compound  symmetry  case  experimental value  theory  remark  volume [Å³ per atom]
ruthenium(IV) oxide  P42/mnm  -  volume 10.46 Å³/atom (diffraction)  LDA  -  10.1
WNbCrN3  R32  -  -  LDA  doubtful  9.4
Mn2HgS3  Imm2  spins alternating (001) planes  -  PBE  -  22.8
aluminium niobate  P-1  -  -  r2SCAN+D3(BJ)-ATM  -  11.9
Pb2HfNbO6  R3m  -  -  PBEsol  -  13.6
hafnium trichloride  P-31m  -  -  rev-vdW-DF2  -  23.3
C2GeSi  C2/m  -  -  PBE  -  11.4
Mg3ZnO4  P4/mmm  -  -  r2SCAN  -  9.4
HfZrC2  P4/mmm  +1% uniaxial strain along [001]  -  LDA  -  12.4
Sr3CoIrO6  R-3c  +3% biaxial strain in the (0001) plane  -  CHGNet 0.3.0 (machine-learned potential)  -  14.4
zirconium tetrabromide  P2/c  +3% biaxial strain in the (001) plane  -  rev-vdW-DF2  -  34.0
CoIr2  P-3m1  +1% biaxial strain in the (0001) plane  -  PBE  -  13.7
fcc platinum  -  -  volume 15.08 Å³/atom (diffraction)  PBE  -  15.7
TaAg3  Pm-3m  +3% uniaxial strain along [111]  -  PBE  -  18.2
VPbS2  P63/mmc  -  -  AM05  -  19.7
YScIn2Al2N6  P3m1  -  -  PBEsol  -  11.2